First-principles data

Within LAK, cubic barium zirconate (Pm-3m, cubic) is found to have an average volume per atom of 15.2 Å³/atom. In the lab, it shows a volume of 14.73 Å³/atom (diffraction). TaW5N6 (tantalum tungsten nitride) (C2/m, monoclinic) was studied in MACE-MPA-0 (machine-learned potential), where its formation energy from the elements equals -0.35 eV atom⁻¹. Within DFT-PBEsol, NiO (nickel(II) oxide) (R-3m, rhombohedral) (-2.4% uniaxial strain along [0001]) is found to have an average volume per atom of 8.7 Å³/atom. In the lab, unstrained NiO (Fm-3m) shows a volume of 9.12 Å³/atom (diffraction). Within rSCAN, wurtzite cadmium sulphide is found to have an orientationally averaged effective hole mass (harmonic average) of 0.390 m_0. In the lab, it shows a hole mass of 0.81 m_e (300 K). V5Ag7O12 (vanadium silver oxide) (C2, monoclinic) was studied in DFT-r2SCAN, where its largest atomic spin magnetic moment equals 1.870 μ_B. Within DFT (LDA), D03 triiron aluminide is found to have a stiffness matrix element C12 of 184.4 GPa, a stiffness matrix element C44 of 166.9 GPa, a largest atomic spin magnetic moment of 2.378 μ_B and a νH of 0.316. In the lab, Fe3Al (Fm-3m) shows a C12 of 131 GPa (298 K), a C44 of 124.8 GPa (DO3) and an ordered moment of 2.18 μB (for Fe). intermetallic MnPdNiIn (F-43m, cubic) was studied in revTPSS, where its net magnetization equals 1.07 μB per atom. Within DFT-PBE, ZnSiN2 (zinc silicon nitride) (R3m, rhombohedral) (-2.25% uniaxial strain along [11-20]) is found to have a calculated band gap Eg of 0.71 eV. L1₂-ordered AgPt3 was studied in LAK, where its density of states N(E) averaged over approximately EF ± 0.2 eV equals 0.935 states/eV per atom and its ⟨vF⟩ equals 4.086 10⁵ m/s. An ultrathin sheet of GeSSe was studied in DFT-HSE06, where its calculated band gap Eg equals 0.69 eV. GaSc3N4 (gallium scandium nitride) (P-43m, cubic) was studied in DFT-PBEsol, where its average volume per atom equals 13.5 Å³/atom. An ultrathin sheet of SeTeW (+0.75% biaxial strain in its plane) was studied in DFT-PBEsol, where its electron affinity equals 3.53 eV. Within DFT-PBE, Hf2SiGe (Pmmm) is found to have a mass per unit volume of 10.30 g cm⁻³, an average nearest-neighbor distance of 2.733 Å, a length of lattice vector a of 3.799 Å, a lattice parameter b of 3.931 Å, a c-axis length of 4.941 Å and a mean Hf-site bond distance (CN = 12) of 3.002 Å. TaSi3C4 (P3m1) was studied in PW91, where its density of states N(E) averaged over approximately EF ± 0.4 eV equals 0.159 states/eV per atom. Within DFT-PBE, GeSi7Sn4 (Pm, monoclinic) (remark: doubtful: the gap is so narrow that the bands may be inverted) is found to have a me* of 0.32 m_0. Within DFT-PBEsol, In2GaAl3N6 (Cm) is found to have a shortest bond length from N to its first coordination sphere of 1.887 Å and a maximum first-shell N–neighbour separation r_max of 2.167 Å. Within PET-OMAD-S (machine-learned potential), AsILi4 (I4/mmm, tetragonal) (remark: without LO-TO splitting) is found to have an ω_max(Γ) of 339 1/cm. Au2BrCl (R-3m, rhombohedral) was studied in DFT-PBE, where its density of states N(E) averaged over approximately EF ± 0.2 eV equals 0.323 states/eV per atom and its ⟨vF⟩ equals 4.121 10⁵ m/s. Within SevenNet-0 (machine-learned potential), BaO6PbSrZr (Pmmm, orthorhombic) is found to have an average volume per atom of 15.6 Å³/atom. Rb4Fe3O6 (rubidium iron oxide) (C2/m, monoclinic) was studied in PBE+U, where its formation energy from the elements equals -1.57 eV atom⁻¹. Fe3Ni3AlSb (iron nickel aluminum antimonide) (Amm2, orthorhombic) (+1.5% biaxial strain in the (001) plane, other dimensions held) was studied in DFT-PBEsol, where its average nearest-neighbor distance equals 2.492 Å, its shortest bond length from Al to its first coordination sphere equals 2.555 Å and its maximum first-shell Al–neighbour separation r_max equals 2.639 Å. TaMo2C3 (P-6m2) (-0.8% uniaxial strain along [0001]) was studied in DFT-PBE, where its average volume per atom equals 10.8 Å³/atom. VCoSi (vanadium cobalt silicide) (F-43m, cubic) was studied in DFT-PBEsol, where its orientationally averaged effective hole mass (harmonic average) equals 0.686 m_0, its GH equals 112.3 GPa, its VRH-averaged elastic modulus E equals 285.5 GPa, its stiffness matrix element C11 equals 346.7 GPa and its stiffness matrix element C12 equals 138.9 GPa. GeC (germanium carbide) (P3m1, trigonal) (-4.5% biaxial strain in the (0001) plane, other dimensions held) was studied in PBEsol+D3, where its calculated lowest direct bandgap equals 3.365 eV.